Simulation summary

r²SCAN predicts that Ba4CdTe5 (I4/mmm) has a V/N of 41.4 Å³/atom.
r²SCAN+SOC predicts that Ta$_{2}$GaC MAX phase (+2.4% [1$\bar{1}$00] uniaxial strain) has a V/N of 14.3 Å³/atom.
HISS predicts that RuGe (P6/mmm) has a V/N of 16.1 Å³/atom.
MS1 gives NaKTl2Br4 (Cmmm) a V/N of 35.5 Å³/atom.
r²SCAN gives zinc-blende ScN a V/N of 14.5 Å³/atom. Experimentally, ScN (Fm-3m) has a volume of 10.94 Å³/atom (diffraction).
r²SCAN predicts that Ca3AgAl3Sn2 (P-62m) has a V/N of 23.4 Å³/atom.
HSE06 gives tetragonal Zn$_{4}$SSe$_{2}$Te (P$\bar{4}$m2, #115) a V/N of 23.7 Å³/atom.
r²SCAN gives orthorhombic Cs$_{5}$ClI$_{4}$ (Immm, #71) a V/N of 55.7 Å³/atom.
BLYP predicts that Fe3Ge (Pm-3m) (+1.6% biaxial strain in the (001) plane) has a V/N of 12.8 Å³/atom. Experimentally, unstrained Fe3Ge (P63/mmc) has a volume of 12.21 Å³/atom (diffraction).
PET-OMAD-S (machine-learned potential) predicts that Ga2AlN3 (I-4m2) (at 2.5 GPa) has a V/N of 10.9 Å³/atom.
PET-OMat-S (machine-learned potential) predicts that Pd2In3 (P-3m1) has a V/N of 20.8 Å³/atom.
rMS-RPBEl predicts that L10 AuCu (+1% [100] uniaxial strain) has a V/N of 14.4 Å³/atom. Experimentally, unstrained AuCu (P4/mmm) has a volume of 14.39 Å³/atom (diffraction).